DFT results

1. SnGe₄Si₇ (space group Cm), Al(Ge) center (site 3 of 4), site fraction 1/12: r²SCAN computed width of the largest electronic gap close to E_F 0.304 eV, computed ε(lowest unoccupied) − ε(highest occupied) 0.000 eV
2. K₃AuSn₄ (space group Pmmn), Heᵢ[0] center, 32-atom host supercell: GGA-PBEsol computed width of the largest electronic gap close to E_F 0.369 eV, computed ε(lowest unoccupied) − ε(highest occupied) 0.369 eV
3. GeSi₃ (space group P31m), P(Ge) center (site 2 of 2), 11.1% P doping: r²SCAN computed width of the largest electronic gap close to E_F 0.511 eV, computed ε(lowest unoccupied) − ε(highest occupied) 0.000 eV
4. Ti2Si3C5 (space group Imm2): r²SCAN computed width of the largest electronic gap close to E_F 1.153 eV, computed ε(lowest unoccupied) − ε(highest occupied) 1.153 eV
5. In4Ga3P3As4 (space group Cm): r2SCAN+D3(BJ)-ATM computed width of the largest electronic gap close to E_F 0.389 eV, computed ε(lowest unoccupied) − ε(highest occupied) 0.389 eV
6. CsRbNa₂S₂ (space group P4mm): HSE12 computed width of the largest electronic gap close to E_F 3.680 eV, computed ε(lowest unoccupied) − ε(highest occupied) 3.680 eV
7. Li₂CrO₄ (space group R3̄), N(O) center (site 3 of 4), site fraction 1/24: r²SCAN (remark: doubtful) computed width of the largest electronic gap close to E_F 1.365 eV
8. Al₅P₃AsSb (space group R3m): optPBE-vdW computed width of the largest electronic gap close to E_F 0.276 eV, computed ε(lowest unoccupied) − ε(highest occupied) 0.276 eV
9. Rb2CN2 (space group C2/m), Si substituting for C, 1 in 7: r2SCANh computed width of the largest electronic gap close to E_F 2.813 eV, computed ε(lowest unoccupied) − ε(highest occupied) 2.813 eV
10. CuHg₂GaSe₄ (space group I4̄2m): HSE computed width of the largest electronic gap close to E_F 0.468 eV, computed ε(lowest unoccupied) − ε(highest occupied) 0.468 eV
11. chalcopyrite AgGaS2 (space group I-42d), Zr substituting for Ga, 25% Zr: HSE computed width of the largest electronic gap close to E_F 1.616 eV, computed ε(lowest unoccupied) − ε(highest occupied) 0.101 eV, total spin moment per cell 1 μ_B, largest on-site spin moment 0.506 μ_B [experimental value: undoped AgGaS2 (I-42d): band gap = 2.67 eV (powder, UV-visible diffuse reflectance)]
12. Sr₂CuSi₂O₇ (space group P4̄2₁m): HSE (remark: doubtful) computed width of the largest electronic gap close to E_F 3.712 eV
13. chalcopyrite AgAlS₂, Sc(Al) center, 25% Sc doping: HSE computed width of the largest electronic gap close to E_F 3.090 eV, computed ε(lowest unoccupied) − ε(highest occupied) 3.090 eV [experimental value: undoped AgAlS2 (I-42d): band gap = 3.13 eV (single crystal, room-temperature gap)]
14. Rb₂CdSe₂O₆ (space group R3̄m), S(O) center, site fraction 1/24: r²SCAN computed width of the largest electronic gap close to E_F 4.074 eV, computed ε(lowest unoccupied) − ε(highest occupied) 4.074 eV [experimental value: undoped Rb2CdSe2O6 (R-3m): band gap = 4.75 eV (powder, UV-vis diffuse reflectance)]
15. Ni2Mn3O8 (space group C2/m): DFT-LDA computed width of the largest electronic gap close to E_F 0.235 eV, computed ε(lowest unoccupied) − ε(highest occupied) 0.235 eV
16. epsilon-InSe (space group P-6m2), Re substituting for In (site 1 of 2), 6.25% Re: r2SCAN+D3(BJ) computed width of the largest electronic gap close to E_F 0.338 eV [experimental value: undoped InSe (P-6m2): band gap = 1.31 eV (4 K, near-band-edge photoluminescence peak)]